Crystal  Space group  System  lab value  Functional  Remark  Result
MgCd2Se3  P21  +1% uniaxial strain along [010]  -  DFT (PBEsol)  doubtful: it relaxed to a cell whose proportions differ from the given one's by over 8%  m_h* (harmonic average over directions) 0.314 mₑ; energy relative to the unstrained structure 0.362 meV per atom; axial stress under uniaxial loading (tensile positive) 0.421 GPa
orthorhombic Al5As3Sb2  Imm2, #44  at the lattice parameters of Ga5As3Sb2  -  DFT (PBE)  -  average nearest-neighbor distance 2.524 Å; mean distance between the aluminum site and the 4 closest atoms 2.573 Å
wurtzite AlN  P63mc  -  C33 388.5 GPa (single crystal, ultrasonic pulse-echo), C44 125 GPa (wurtzite, 298 K)  DFT (PBE)  -  C33 355.8 GPa; C44 112.2 GPa
CoNi3Si8  Pmmm  at 5 GPa  -  DFT (PBEsol)  -  longest center-to-vertex distance in the Co coordination polyhedron 2.289 Å; volume strain ε_V -2.832 %
Li2TaNbO6  C2  -  -  DFT (PBE)  -  cell volume per atom 13 Å³/atom
tetragonal lutetium yttrium aluminum oxide (LuYAl2O6)  P4/mmm, #123  pressure: 16 GPa  -  MACE-MPA-0 (machine-learned potential)  -  cell volume per atom 9 Å³/atom
trigonal SiGe  P-3m1, #164  -  Si0.5Ge0.5 (diamond-type random alloy, Fd-3m): highest zone-centre phonon 490 cm⁻¹ (film, 300 K, Raman scattering)  DFT (PBEsol)  without LO-TO splitting  maximum zone-center phonon frequency (no LO-TO splitting) 479 1/cm
hexagonal TaWS2Se2  P-6m2, #187  -  -  DFT (PBE)  -  electronic density of states near the Fermi level (within about 0.2 eV) 0.448 states/eV per atom
orthorhombic aluminium tantalate (AlTaO4)  Pbcn, #60  +1% biaxial strain parallel to (010)  -  DFT (PBEsol)  -  energy relative to the unstrained structure 2.560 meV per atom; average in-plane stress (tensile positive) 4.384 GPa
orthorhombic CrTaO2S2  Cmmm, #65  -  -  DFT (PBE)  -  net magnetic moment μ 0.5 Bohr magnetons per atom
orthorhombic zirconium tungsten molybdenum sulfide (ZrWMo2S8)  Pmm2, #25  -  -  optB88-vdW  -  formation energy per atom -1.1 eV/atom
monoclinic cadmium mercury selenide (CdHg5Se6)  C2, #5  -  -  DFT (PBE)  -  cell volume per atom 29 Å³/atom
monoclinic indium gallium aluminum nitride (In2Ga3Al3N8)  Pm, #6  -3% biaxial strain parallel to (001)  -  r2SCAN meta-GGA  -  lattice constant a 5.437 Å; cell parameter along the b axis 3.140 Å; unit-cell edge length c 10.77 Å; crystal density 5.705 g cm⁻³; average nearest-neighbor distance 1.913 Å; d_min(Al–first shell) 1.858 Å
orthorhombic tungsten molybdenum nitride (WMoN2)  Pmm2, #25  +0.5% biaxial strain parallel to (010)  -  DFT (PBE)  -  electronic density of states near the Fermi level (within about 0.2 eV) 0.505 states/eV per atom; average v_F 5.656 10⁵ m/s; energy relative to the unstrained structure 1.001 meV per atom; average in-plane stress (tensile positive) 3.056 GPa
monoclinic vanadium tantalum titanium carbide (V2TaTiC4)  P2/c, #13  +1.5% biaxial strain parallel to (100)  -  DFT (PBE)  doubtful  energy relative to the unstrained structure 8.144 meV per atom
monoclinic ruthenium iron selenide (RuFeSe4)  P2/m, #10  -  -  PBEsol+U  -  cell volume per atom 17 Å³/atom
rhombohedral barium fluorogermanate (BaGeF6)  R-3m, #166  +0.8% biaxial strain parallel to (0001)  -  DFT (PBE)  without LO-TO splitting  maximum zone-center phonon frequency (no LO-TO splitting) 592 1/cm
MnFe2  C2/m  -1.2% uniaxial strain along [001]  -  MACE-MPA-0 (machine-learned potential)  -  energy relative to the unstrained structure 1.318 meV per atom; axial stress under uniaxial loading (tensile positive) -3.432 GPa
trigonal Ge3SiC2  P3m1, #156  pressure: 2 GPa  -  DFT-LDA  -  cell volume per atom 14 Å³/atom
trigonal MgZn2S2Se  P3m1, #156  -  -  DFT (PBEsol)  without LO-TO splitting  maximum zone-center phonon frequency (no LO-TO splitting) 356 1/cm
orthorhombic Ta2NbCN2  Imm2, #44  -2% biaxial strain parallel to (001)  -  DFT (PBE)  -  longest center-to-vertex distance in the C coordination polyhedron 2.167 Å; strain along the (001) plane normal 1.486 %
orthorhombic B3N2P  Imm2, #44  -  -  DFT (PBE)  doubtful  m_h* (harmonic average over directions) 0.361 mₑ
rhombohedral tin silicide (Sn3Si5)  R3m, #160  -  -  DFT-LDA  -  lattice constant a 4.116 Å; unit-cell edge length c 40.31 Å; crystal density 4.182 g cm⁻³; average nearest-neighbor distance 2.429 Å; d_min(Si–first shell) 2.327 Å; longest center-to-vertex distance in the Si coordination polyhedron 2.584 Å
hexagonal actinium mononitride (AcN)  P6_3mc, #186  -  -  r2SCAN meta-GGA  -  cell volume per atom 25 Å³/atom